DFT results

1. rhodochrosite (MnCO3) (space group R-3c), Cu_Mn center, 1 in every 8 substituted: PBEsol substitution energy E_sub 1.89 eV
2. Mo2Fe (space group Fmmm), (001) facet, film 12.9 angstroms in thickness: PBE (remark: doubtful) net spin moment 0.72 μB/atom
3. MoB4 (space group Immm), C_B center, 1 in every 20 substituted: PBEsol cell length a 2.945 Å, b-axis length 4.927 Å, lattice constant c 5.733 Å, mean dopant-site bond length (CN = 4) 1.819 Å, per-atom volume change ΔV/V0 -0.732 %
4. Zn5SeTe4 (space group R3m), (11-20) surface, 4.2 Å film: WC electron affinity (EA) 2.78 eV
5. TaNbCo6 (space group P-6m2), neutral H_i center, relative to the pure elements, supercell of 24 atoms: PBEsol ΔEf -0.34 eV
6. Si (space group P-1), Sn_Si center (site 2 of 4), 1 in every 32 substituted: PBE calculated maximum gap around the Fermi energy 0.381 eV, calculated HOMO-LUMO gap 0.381 eV [expt.: undoped Si (phase not stated): band gap 1.17 eV (minimum gap)]
7. B2NP (space group P3m1), (11-20) surface, 5.8 Å film: HSE06 calculated band-gap energy 1.63 eV
8. antifluorite Mg2Ge, Sn_Ge center, 1 in every 16 substituted: PET-MAD-S 1.6 (machine-learned potential) substitution energy E_sub 0.44 eV
9. NiAs-type CrTe: PBE net spin moment 1.80 μB/atom [expt.: saturation moment per atom 1.25 μB (0 K)]
10. Au2InSnBi2 (space group R3m), (11-20) facet, film 9.4 angstroms in thickness: SevenNet-0 (machine-learned potential) E_surf 0.23 J/m2
11. SiP2 (space group Pbam): PET-OMat-S+D3(BJ) (machine-learned potential) V/N 19.1 Å^3/atom [expt.: SiP2 (Pa-3): volume 15.28 Å³/atom (diffraction)]
12. HfZrC (space group Pmn21), Ta substituting for Hf, 1 in 8: r²SCAN+SOC (remark: doubtful: it includes the strain energy of another functional's geometry) substitution energy E_sub 0.17 eV